According to LDA, ZrSn2S3Se3 (P3m1) (+1% equibiaxial strain in (0001)) has a V/N of 23.4 Å3/atom.
At the r2SCAN level, MgCd5Se6 (P3m1) shows a lowest zone-centre optic mode frequency (negative when imaginary) of 22.10 1/cm, a directionally averaged lattice thermal conductivity κL at 300 K of 5.808 W m-1 K-1, a basal-plane (⊥ c) lattice thermal conductivity at T = 300 K of 6.439 W m-1 K-1 and a Tr(κL)/3 at 300 K with zero isotopic mass variance of 5.949 W m-1 K-1.
At the PET-MAD-S 1.6 (machine-learned potential) level, InAl3AsPSb2 (Cm) shows a heat of formation of -0.35 eV/atom.
According to r2SCAN, Sc2TaZn6 (P6/mmm) has a heat of formation of -0.27 eV/atom.
In the lab, MnSe2 (P-3m1) shows a saturation moment per atom of 1.3 μB (monolayer, film, approximate, MBE-grown on GaSe-seeded GaAs). According to PBEsol, manganese diselenide (P63/mmc) (remark: not the ground state) has a total magnetic moment per atom of 0.96 μB/atom.
According to r2SCAN, ordered In0.6Al0.4P0.8Sb0.2 (R3m) has a crystallographic density Dx of 4.242 g/cc, an average nearest-neighbor distance of 2.481 Å, a lattice parameter a of 4.133 Å, a unit-cell edge length c of 51.14 Å and an average of the 4 shortest interatomic distances from the Al site of 2.454 Å.
According to PBEsol, Hf2GaN (R3m) has an electrical resistivity at 300 K of 21.8 μΩ cm.
At the PBEsol level, ordered Nb2In0.5Ga0.5 (C2/m) shows a crystallographic density Dx of 8.672 g/cc, an average nearest-neighbor distance of 2.816 Å, a lattice parameter a of 9.535 Å, a unit cell dimension b of 3.452 Å, a unit-cell edge length c of 6.941 Å and an angle between the a and c axes of the conventional cell of 111.2 degrees.
At the PET-OMAD-S (machine-learned potential) level, GaAl2BAs4 (Amm2) shows a V/N of 20.4 Å3/atom.
In experiments on unstrained Rb2SnCl6 (Fm-3m), the optical gap is 4.42 eV (powder, diffuse reflectance). At the GW (G₀W₀@HSE06) level, vacancy-ordered double perovskite rubidium hexachlorostannate ([001] axis strained uniaxially by -1%) shows a calculated minimum vertical band gap of 5.637 eV.
According to r2SCAN+rVV10, Pb2CdSnSe4 (R-3m) has a calculated bandgap energy of 0.42 eV.
According to HSE06, ZnInF6 (R-3) (+1.8% shear, axes [0001] and [1-100]) has a near-Fermi-level density of states (DOS, window half-width ≈ 0.2 eV) of 0.365 states/eV per atom, a strain energy per atom of 0.417 meV atom⁻¹ and a shear stress of 0.555 GPa.
According to PET-MAD-S 1.6 (machine-learned potential), MoWO5 (Amm2) has a Hill shear modulus of 74.97 GPa, a Hill-averaged Young's modulus of 201.9 GPa, a Poisson's ratio from the Hill-averaged bulk and shear moduli of 0.346, a longitudinal sound speed in the polycrystalline material of 7.015 km/s, a S-wave velocity of the polycrystalline material of 3.400 km/s and a Debye temperature derived from elastic moduli of 481.8 K.
At the vdW-DF2 level, Hf2Pd3PtAu2 (C222) shows a calculated bandgap energy of 0.00 eV.
At the PBEsol+D3(BJ) level, ordered Mg0.25Cd0.25Zn0.5Te0.5S0.5 (Cm) (remark: doubtful: it includes the strain energy of another functional's geometry) shows an energy relative to the composition-weighted average of MgCdZn2S4 and MgCdZn2Te4 in their Cm forms of 48.86 meV atom⁻¹.
According to HSE06, ordered Mg0.5Cd1.5Pd (P6/mmm) has a V/N of 20.4 Å3/atom.
According to PET-MAD-S 1.6 (machine-learned potential), K2PoI6 (I4/m) has a heat of formation of -1.09 eV/atom.
At the PET-MAD-S 1.6 (machine-learned potential) level, SrRhAl6 (P4/mmm) shows a heat of formation of -0.46 eV/atom.
According to PBEsol, ordered Sn0.375Ge0.625 (P-4m2) (-1.5% equibiaxial strain in (110)) has a lowest zone-centre optic mode frequency (negative when imaginary) of 44.07 1/cm.
At the r2SCAN level, Cs2K2OAt2 (I4/mmm) shows a total (electronic + ionic) dielectric constant of 6.8.
At the BLYP level, ordered Mg0.5Cd0.25Zn0.25O (P-4m2) ([001] axis strained uniaxially by +1%) shows a calculated minimum vertical band gap of 1.392 eV.
At the WC level, CsRbZnS (F-43m) shows a lowest zone-centre optic mode frequency (negative when imaginary) of 50.33 1/cm.
According to HSE06, LaPtSn (P-6m2) (-1.2% equibiaxial strain in (11-20)) has a calculated bandgap energy of 0.00 eV.
According to SevenNet-0 (machine-learned potential), Ni3In2Bi (P6/mmm) has a lowest zone-centre optic mode frequency (negative when imaginary) of 27.59 1/cm.
According to OFR2, TaMo5Rh2 (P-4m2) (fixed TaV5Rh2 cell) has a near-Fermi-level density of states (DOS, window half-width ≈ 0.2 eV) of 1.079 states/eV per atom.
According to HSE06, TiSi2-type RuAl2 (under 3 GPa) (remark: without LO-TO splitting) has a highest phonon wavenumber at q = 0 (without LO–TO splitting) of 489 1/cm.
According to QSGW, K2NbBiO6 (Fm-3m) has a calculated bandgap energy of 2.87 eV.
According to PET-MAD-S 1.6 (machine-learned potential), BeCdZn2S4 (Cm) has a V/N of 19.5 Å3/atom.
At the PBEsol level, Na2HgS2 (I4/mmm) shows an elastic stiffness constant C11 of 43.51 GPa, an elastic stiffness constant C12 of 15.36 GPa, an elastic stiffness constant C13 of 7.38 GPa, an elastic stiffness constant C33 of 72.71 GPa and an elastic stiffness constant C44 of -5.91 GPa.
At the PET-OMat-S+D3(BJ) (machine-learned potential) level, Ba6GeO8 (Fm-3m) shows a Hill shear modulus of 40.28 GPa, a Hill-averaged Young's modulus of 102.7 GPa, an elastic stiffness constant C11 of 136.4 GPa, an elastic stiffness constant C12 of 45.76 GPa, an elastic stiffness constant C44 of 37.23 GPa and a Poisson's ratio from the Hill-averaged bulk and shear moduli of 0.275.
According to MACE-MPA-0 (machine-learned potential), Mg2BeTe3 (Cc) (remark: without LO-TO splitting) has a highest phonon wavenumber at q = 0 (without LO–TO splitting) of 455 1/cm.
According to PBEsol+DMFT, MgCuNiAl (F-43m) has a largest paramagnetic-state d-shell local moment at long times of 0.047 μ_B, a largest instantaneous d-shell moment m_inst of 0.893 μ_B and a quasiparticle mass renormalization of 1.119.